DFT results

Compound & Space group & System & Functional & Result & lab value \\
\hline
Al2NP & Pmc21 & -3% uniaxial strain along [010] & B3LYP & calculated minimum direct band gap 2.334 eV & - \\
ZnRbP & P63/mmc & at the lattice parameters of KZnP & r2SCANh & calculated minimum direct band gap 2.052 eV & - \\
InHgRbBr6 & P312 & - & HSE06 & calculated minimum direct band gap 3.342 eV & - \\
ZrPd2O6 & P-31m & +0.5% uniaxial strain along [1-100] & HSE06 & calculated minimum direct band gap 2.730 eV & - \\
InBN2 & P-4m2 & at p = 1.5 GPa & HSEsol & calculated minimum direct band gap 1.966 eV & - \\
PbSnGe4S2Te4 & Cm & +1.5% biaxial strain parallel to (001) & HSE06 & calculated minimum direct band gap 0.981 eV; energy relative to the unstrained structure 1.955 meV atom⁻¹; mean in-plane stress (negative in compression) 0.751 GPa & - \\
Pt3CdO6 & Cmmm & - & MN15 & calculated minimum direct band gap 3.166 eV & - \\
AlInS3 & R3c & - & HSE06 & calculated minimum direct band gap 2.701 eV & - \\
1T-HfSe2 & P-3m1 & -0.8% uniaxial strain along [1-100] & LDA & calculated minimum direct band gap 1.238 eV & unstrained HfSe2 (1T, P-3m1): smallest direct gap = 2.02 eV (reflectivity) \\
AgCu3Ba2O4 & C2/m & under uniaxial strain of -1% in the [010] direction & DD-RSH-CAM+SOC & calculated minimum direct band gap 3.706 eV & - \\
As2S2Te & R3m & - & HSE06 & calculated minimum direct band gap 1.257 eV & - \\
AcNaSeTe & R3m & - & r2SCAN+D3(BJ) & calculated minimum direct band gap 2.857 eV & - \\